Simulation summary

Crystal & Symmetry & Case & measured & Method & Remark & Result \\
\hline
MoWS₂Se₂ & Pm & - & - & PBE+D3(BJ) & - & formation enthalpy -0.79 eV atom⁻¹ \\
rock salt tantalum(IV) carbide & Fm3̄m & neutral interstitial oxygen (Oᵢ), 32-atom simulation cell & - & DFT-PBE & - & density of states N(E) averaged over approximately EF ± 0.4 eV 0.306 states/eV per atom \\
AuIn₂Sb₃ & Imm2 & (010) surface plane, 7.0 Å thick film & - & r²SCAN+rVV10 & - & workfunction 4.95 eV \\
Ge₂SiN₄ & P2₁/m & - & - & DFT-PBE & - & a 7.944 Å; b 3.047 Å; length of lattice vector c 7.975 Å \\
Zr₂Hf₃N₅ & R3̄m & neutral zirconium-site vacancy (V_Zr), 30 atoms per supercell, pure elements as reference & - & AM05 & doubtful: it includes the strain energy of another functional's geometry & ΔEf 3.44 eV \\
β-molybdenum(IV) telluride & - & - & a = 6.328, b = 3.477 Å (1T' monoclinic, 300 K, monoclinic setting, neutron powder diffraction, on the paper's own axes), density = 7.67 g/cm³ (β, monoclinic) & PBE+D3(BJ) & - & a 6.336 Å; b 3.468 Å; length of lattice vector c 13.28 Å; density ρ 8.016 g/cm³; average nearest-neighbor distance 2.729 Å; ∠(a, c) of the conventional cell 94.21 degrees \\
L12 Pd₃Ag & - & - & - & PET-MAD-S 1.6 (machine-learned potential) & - & formation enthalpy -0.01 eV atom⁻¹ \\
Ti₄CN₃ & Pm3̄m & sulfur on the carbon site (S_C), 1 in every 4 substituted & - & DFT-PBEsol & - & a 4.273 Å; ⟨d⟩ from the doped site to its 6 NNs 2.294 Å; change in average atomic volume 3.288 % \\
Zr2TiN3 & P-3m1 & neutral N vacancy (next to 6 Zr), 24-atom cell & - & DFT-PBEsol & - & average outward displacement of the defect's nearest neighbors 0.037 Å; displacement d_max of the most displaced host atom 0.037 Å \\
AlGaSe₃ & Cm & - & - & DFT-PBEsol & - & formation enthalpy -0.62 eV atom⁻¹ \\
SnTiSe₄ & P3m1 & neutral native tin interstitial (Snᵢ), 24-atom simulation cell & - & PBE+D3(BJ) & doubtful & net spin magnetic moment per cell 0.081 Bohr magnetons \\
Cs₂Se₃ & Cmc2₁ & (100) surface plane, 16.2 Å thick film & - & DFT-PBE & - & ionisation energy 4.39 eV \\
Mo₂W & - & (110) slab, ca. 9 Å thick, outermost molybdenum exchanged for rhenium & - & DFT-PBEsol & - & density of states N(E) averaged over approximately EF ± 0.2 eV 0.946 states/eV per atom \\
PtSrSi & P2₁3 & neutral native platinum interstitial (Ptᵢ), 24-atom simulation cell & - & DFT-PBE & - & displacement d_max of the most displaced host atom 0.632 Å \\
GaInSSe & R3m & ultrathin sheet, 2L & - & HSE06@PBE & doubtful & E_vac − E_CBM 4.70 eV \\
WNbO₄ & P2₁/c & - & - & DFT-PBEsol & doubtful: it includes the strain energy of another functional's geometry & formation enthalpy -1.99 eV atom⁻¹ \\